Calculated properties

Compound; Space group; Case; Method; Remark; Result; experiment
MnFeCoNi₅; Pmm2, No. 25; -; PET-OMat-S (machine-learned potential); -; energy of formation -0.1 eV per atom; -
Fe₂Pt₂Pd₃; I4/mmm, No. 139; -; MACE-MPA-0 (machine-learned potential); -; volume 15 Å³ per atom; -
Ni₂AlAs; Pmn2₁, No. 31; +0.8% (001) biaxial strain; PBE; -; "density of states within about 0.2 eV of the Fermi level 0.315 states/eV per atom; energy relative to the unstrained cell 1.015 meV/atom; mean in-plane stress, positive in tension 1.540 GPa"; -
orthorhombic perovskite LaCrO₃; -; antiferromagnetic order between adjacent (001) planes; PBE; -; volume 12 Å³ per atom; LaCrO3 (Pnma): volume 11.71 Å³/atom (diffraction)
Sr₂TiNbO₆; P4/mmm, No. 123; -; PBEsol; -; volume 12 Å³ per atom; -
SrZrPd₄Ga₄; P4mm, No. 99; -; PET-OMat-S (machine-learned potential); without LO-TO splitting; top optical phonon 274 cm⁻¹; -
Al₂PAs; P4̄m2, No. 115; constrained to the Ga₂PAs lattice; PBEsol; -; static permittivity 11; -
BaMn2Bi2; I4/mmm; on the lattice of BaMn2Sb2; PBEsol; -; largest spin moment on one atom 3.557 μB; unstrained BaMn2Bi2 (ThCr2Si2-type, I4/mmm): ordered moment 3.83 μB (single crystal, for Mn, 4 K, single-crystal neutron diffraction)
bcc Na; -; -; PBEsol; -; "lattice constant a 4.170 Å; density 1.053 g/cm³; mean distance to the nearest neighbour 3.611 Å"; a = 4.22 Å (bcc), density 0.97 g/cm³ (β, bcc, 293 K)
Hf3Nb3Si2; R32; -; MACE-MPA-0 (machine-learned potential); -; "shear modulus (Hill average) 76.84 GPa; Young's modulus (Hill average) 201.4 GPa; elastic constant C11 275.7 GPa; elastic constant C12 126.9 GPa; elastic constant C13 128.9 GPa; elastic constant C33 271.0 GPa"; -
Ga₃Al₂P₄As; Cm, No. 8; +3% [001] uniaxial strain; GFN1-xTB (tight binding); -; "energy relative to the unstrained cell 6.992 meV/atom; uniaxial stress, positive in tension 3.342 GPa"; -
NiPb3P4; I-42m; -1% biaxial strain in the (100) plane; MACE-MPA-0 (machine-learned potential); -; "energy relative to the unstrained cell 0.341 meV/atom; mean in-plane stress, positive in tension -0.219 GPa"; -
Ga4P3As; Amm2; at 6 GPa; r2SCAN; -; volume 20 Å³ per atom; -
SnSi₅C₆; Cm, No. 8; +1.5% uniaxial deformation along [001], cell otherwise fixed; PBEsol; -; calculated smallest direct gap 2.273 eV; -
InGaBAs₃; P3m1, No. 156; -; SevenNet-l3i5 (machine-learned potential); -; energy of formation 0.1 eV per atom; -
hexagonal LiI; -; -2.25% (0001) biaxial strain; HSE03; -; calculated band gap 5.3 eV; LiI (P63mc): optical gap 6.12 eV (film, exciton spectrum)
Cu2ZnSnSe4; I-42m; -1.6% biaxial strain in the (001) plane; PBEsol; -; volume 22 Å³ per atom; unstrained Cu2ZnSnSe4 (I-42m): volume 22.93 Å³/atom (diffraction)
Cu₃SbSe₄; R3m, No. 160; at 1.5 GPa; PBE+D3(BJ); -; volume 22 Å³ per atom; Cu3SbSe4 (I-42m) at ambient pressure: volume 22.59 Å³/atom (diffraction)
Zn5Sn; R32; at 15 GPa; LDA; -; density of states within about 0.2 eV of the Fermi level 0.276 states/eV per atom; -
PtTiMo₂Te₈; Pmm2, No. 25; -; rVV10; -; "density 7.457 g/cm³; mean distance to the nearest neighbour 2.771 Å; lattice constant a 3.669 Å; lattice constant b 13.64 Å; lattice constant c 6.477 Å; mean distance from the Pt site to its 6 nearest neighbours 2.811 Å"; -
colquiriite LiCaAlF₆; -; -0.75% (0001) biaxial strain; LDA; doubtful; hole mass (harmonic mean over directions) 7.569 m_e; -
AlBN₂; P3m1, No. 156; -2% [112̄0] uniaxial strain; RPBE; -; calculated band gap 4.1 eV; -
CaFe₂S₄; Imma, No. 74; constrained to the CaFe₂Se₄ lattice; PBE; -; "mean distance to the nearest neighbour 2.398 Å; mean distance from the S site to its 4 nearest neighbours 2.541 Å"; -
Ga₂Cd₃SnO₈; Cm, No. 8; -; LDA; -; energy of formation -1.6 eV per atom; -
WAl3; I4/mmm; -; PBEsol; -; lowest optical phonon at the zone centre (negative if imaginary) 187.0 cm⁻¹; -
MgZnO₂; P3m1, No. 156; +0.8% [0001] uniaxial strain; HSE06@PBE; -; calculated smallest direct gap 3.441 eV; MgZnO2 (alloy, P63mc): band gap 4.5 eV (film)
GaS; -; atomically thin sheet; r2SCAN+SOC; -; lowest optical phonon at the zone centre (negative if imaginary) 73.76 cm⁻¹; -
AsI3; R-3; at 1 GPa; rev-vdW-DF2; -; calculated band gap 1.8 eV; AsI3 (R-3) at ambient pressure: band gap 2.08 eV (293 K, indirect, optical absorption)
Ba₃In₂O₆; I4/mmm, No. 139; -1.2% [001] uniaxial strain; PBEsol; -; calculated band gap 0.9 eV; unstrained Ba3In2O6 (tetragonal, I4/mmm): band gap 2.8 eV (powder)
Cu₂GaAlS₄; I4̄, No. 82; -; PBE; -; "density 3.861 g/cm³; mean distance to the nearest neighbour 2.296 Å; lattice constant a 5.349 Å; lattice constant c 10.58 Å; mean distance from the S site to its 4 nearest neighbours 2.308 Å"; -
zinc-blende HgSe; -; -; PBE+D3; without LO-TO splitting; top optical phonon 126 cm⁻¹; highest zone-centre phonon 132 cm⁻¹ (far-infrared reflectivity)
Sr2LaNbO6; Pmm2; +1.5% biaxial strain in the (001) plane; PBE0@PBE; -; calculated band gap 4.7 eV; -